Calculated properties

compound  symmetry  experiment  method  remark  formation energy [eV per atom]
Hg₂Be₅S₇  I-4m2  -  GGA-PBEsol  -  -0.8
AsS  P-3m1  AsS (β, realgar): formation enthalpy = -31 kJ/mol (298.15 K)  MS2  doubtful: it includes the strain energy of another functional's geometry  -0.1
FeNiAl₂  P4/mmm  AlFe0.5Ni0.5 (alloy, Pm-3m): formation enthalpy = -89 kJ/mol (high-temperature direct synthesis calorimetry)  RPA@PBEsol  doubtful: it includes the strain energy of another functional's geometry  -0.4
TaIr  Pmma  -  r²SCAN  -  -0.6
TaW₃S₅Se₃  Cm  -  r2SCAN+D3(BJ)  -  -0.9
Ba6CaAu  I4/mmm  -  PET-MAD-S 1.6 (machine-learned potential)  -  -0.1
NbCo6Ti5  Cmmm  -  vdW-DF  doubtful: it includes the strain energy of another functional's geometry  -0.3
Ca2Fe2Ga2C  C2/m  -  GGA-PBEsol  -  -0.2
Ba₃NdZn₄  P4/mmm  -  mBEEF  doubtful: it includes the strain energy of another functional's geometry  -0.2
MgHg₃Te₄  R3m  -  PET-OMAD-S (machine-learned potential)  -  -0.3
rock salt KS  -  K2S2 (P-62m): formation enthalpy = -432 kJ/mol (powder, 298.15 K, National Bureau of Standards selected value from evaluated thermochemical measurements)  DFT-LDA  doubtful: it includes the strain energy of another functional's geometry  -0.4
Ti₆GeSb  Pm-3  -  RPA@r2SCAN  -  -0.4